First-principles data

Formula	Symmetry	Case	Theory	Remark	Result	experiment
PaSO	F-43m	P substituting for S, 1 in 8	DFT (r2SCAN)	-	substitution energy 1.43 eV	-
Bi2Sb2S3Te2Se	Cm, No. 8	-	DFT (r2SCAN)	-	mean electron effective mass 0.17 electron masses	-
Mg4AlSb	R-3m, No. 166	-	PET-MAD-S 1.6 (machine-learned potential)	-	shear modulus (Hill average) 29.70 GPa; Young's modulus (Hill average) 72.70 GPa; elastic constant C11 82.75 GPa; elastic constant C12 23.58 GPa; elastic constant C13 22.67 GPa; elastic constant C33 91.85 GPa	-
Pb2Bi2Te5	P-3m1, No. 164	Ga-for-Pb substitution (Ga_Pb), 12.5% Ga substitution	DFT (r2SCAN)	-	computed gap between filled and empty levels 0.000 eV	-
WMo	Imma	(010) surface, 6.7 Å film	CHGNet 0.3.0 (machine-learned potential)	-	surface energy 2.07 J/m²	-
Sb4Se3Te3	-	S substituting for Te (site 3 of 3) in a sheet, 1 in 6	TPSS	doubtful	electron affinity 4.68 eV	-
α-germanium selenide	Pnma, No. 62	2D slab, 1 ML	PBE0@PBE	-	computed smallest direct gap 2.198 eV	GeSe (Pnma): smallest direct gap = 1.52 eV (nanostructure, 4 layers, diffuse reflectance)
wurtzite GaAs	P63mc	(10-10) surface, 13.7 Å film	RPBE+D3	-	ionization potential 4.69 eV	GaAs (F-43m): ionisation energy = 5.5 eV (sum of gap and electron affinity)
HfN	P63mc	(11-20) surface, 5.2 Å film	rev-vdW-DF2	-	work function 3.23 eV	HfN (Fm-3m): work function = 3.7 eV
Sn2SSe3	P2/m, No. 10	-	r2SCAN+D3(BJ)	-	lattice constant a 6.549 Å; lattice constant b 3.786 Å; lattice constant c 12.34 Å; β of the conventional cell 90.04 °	-
SnGeO4	P2/c	(001) surface, 5.1 Å film	DFT (PBE)	-	mean distance to the nearest neighbour 1.819 Å; distance between the film's outermost nuclei 4.730 Å; shortest distance between two atoms 1.749 Å	-
Nb6AlAu	Pm-3, No. 200	-	DFT (PBE)	doubtful	density of states within about 0.4 eV of the Fermi level 1.284 states/eV per atom	-
Co2Ni3	Immm, No. 71	-	DFT-LDA	doubtful: it includes the strain energy of another functional's geometry	formation energy 0.01 eV per atom	-
Sc3Al2N5 (100)	C2/m, No. 12	film thickness 8.8 Å	DFT (PBEsol)	-	surface energy 3.05 J/m²	-
GaAlN2	P3m1, No. 156	neutral interstitial Ga (Ga_i), 36-atom cell, chemical potentials of the pure elements	DFT (PBEsol)	-	formation energy 9.00 eV	-
BiAsSeTe2	R3m	P substituting for Se, 25% P	PBE+D3(BJ)	-	lattice constant a 4.081 Å; lattice constant c 28.59 Å; mean distance from the doped site to its 6 nearest neighbours 2.825 Å; change in volume per atom -2.619 %	-